{"formula": "rhombohedral potassium lutetium sulfide", "sg": "R-3m", "case": "0.5 GPa", "xc": "r2SCAN", "remark": "without LO-TO splitting", "highest-frequency Γ mode without LO–TO splitting [cm^-1]": 289, "lab value": "KLuS2 (R-3m) at ambient pressure: highest zone-centre phonon = 287 cm⁻¹ (single crystal, 300 K, Raman)"}
{"formula": "trigonal PbGe₂C", "sg": "P3m1", "case": "4 GPa", "xc": "r²SCAN+rVV10", "ΔV/V [%]": -4.639}
{"formula": "monoclinic ordered Hf₀.₅Zr₀.₅VO₄", "sg": "Pm", "xc": "PET-OMat-S (machine-learned potential)", "lowest zone-center optical phonon frequency (negative if imaginary) [cm^-1]": 27.75}
{"formula": "CoPtB", "sg": "Ima2", "case": "on the lattice of CoNiB", "xc": "PBEsol", "DOS within ~0.2 eV of E_F [states/eV per atom]": 0.665}
{"formula": "monoclinic OsIrSe₄ (osmium iridium selenide)", "sg": "P2/m", "case": "3 GPa", "xc": "rVV10", "DOS within ~0.2 eV of E_F [states/eV per atom]": 0.948}
{"formula": "orthorhombic AlB₆N₇", "sg": "Fmm2", "case": "2 GPa", "xc": "GFN1-xTB (tight binding)", "direction-averaged hole mass m_h (harmonic mean) [m0]": 1.970}
{"formula": "hexagonal GST147", "sg": "P-3m1", "case": "biaxially strained by +2.4% in the (0001) plane, cell otherwise fixed", "xc": "rVV10", "lowest zone-center optical phonon frequency (negative if imaginary) [cm^-1]": -48.77}
{"formula": "tetragonal Li₂BiNbO₆ (lithium bismuth niobium oxide)", "sg": "P4/m", "xc": "PBEsol", "remark": "without LO-TO splitting", "highest-frequency Γ mode without LO–TO splitting [cm^-1]": 787}
{"formula": "orthorhombic La₂YTaO₇ (lanthanum yttrium tantalum oxide)", "sg": "Cmmm", "xc": "PBE", "a-axis lattice constant [Å]": 7.576, "b lattice parameter [Å]": 11.07, "lattice constant c [Å]": 3.928, "crystal density [g cm⁻³]": 6.653, "mean nearest-neighbor separation [Å]": 2.163}
{"formula": "trigonal Pb₂SnZr₃O₉ (lead tin zirconium oxide)", "sg": "P-3m1", "case": "lattice parameters set to Pb₂SnTi₃O₉ values", "xc": "PBEsol", "CBM effective mass [m0]": 0.23}
{"formula": "Ba2ZrPbO6", "sg": "P4/mmm", "xc": "PBEsol", "CBM effective mass [m0]": 0.29}
{"formula": "orthorhombic calcium diiodide", "sg": "Pnnm", "case": "under uniaxial strain of -0.8% in the [010] direction", "xc": "LDA", "volume per atom [Å3/atom]": 37.8}
{"formula": "rhombohedral GeSc₂S₂Te₂", "sg": "R3m", "xc": "r2SCAN", "DOS within ~0.2 eV of E_F [states/eV per atom]": 0.683}
{"formula": "tetragonal BaSnHfZrO₆", "sg": "I-4", "xc": "r2SCAN", "volume per atom [Å3/atom]": 14.2}
{"formula": "rhombohedral ScCuF₄ (scandium copper fluoride)", "sg": "R-3m", "xc": "PBE", "formation energy from the elements [eV/atom]": -2.77}
{"formula": "ZrSSe", "sg": "P3m1", "xc": "PBE+D3(BJ)", "bulk modulus K [GPa]": 39}
{"formula": "trigonal ordered WSe₀.₅Te₁.₅", "sg": "P3m1", "xc": "HSE06@PBE", "calculated direct band gap [eV]": 1.427}
{"formula": "tetragonal ordered LiCuSe₀.₅Te₀.₅", "sg": "P4mm", "xc": "PET-OMAD-S (machine-learned potential)", "VRH shear modulus G [GPa]": 18.61, "Young's modulus E in the Hill approximation [GPa]": 49.12, "c11 [GPa]": 106.1, "c12 [GPa]": 8.34, "c13 [GPa]": 29.69, "c33 [GPa]": 64.86}
{"formula": "orthorhombic ordered Sn₀.₅Si₀.₅O₂", "sg": "Imm2", "case": "7.5 GPa", "xc": "r2SCAN", "calculated bandgap energy [eV]": 3.48}
{"formula": "Zn2InAl3O8", "sg": "Cm", "case": "+2% uniaxial strain along [100]", "xc": "PW91", "calculated direct band gap [eV]": 2.051}
{"formula": "orthorhombic Cr₂PI", "sg": "Pmn2₁", "xc": "PBE", "magnetization M [Bohr magnetons per atom]": 0.00}
{"formula": "trigonal ordered CdS₀.₅Se₀.₅", "sg": "P3m1", "xc": "PBE0", "calculated direct band gap [eV]": 2.455}
{"formula": "tetragonal Fe₄Co₃Pt intermetallic", "sg": "P4/mmm", "xc": "RPBE", "magnetization M [Bohr magnetons per atom]": 2.12}
{"formula": "hexagonal Cr₂SbBi", "sg": "P-6m2", "xc": "PET-OMat-S (machine-learned potential)", "remark": "without LO-TO splitting", "highest-frequency Γ mode without LO–TO splitting [cm^-1]": 229}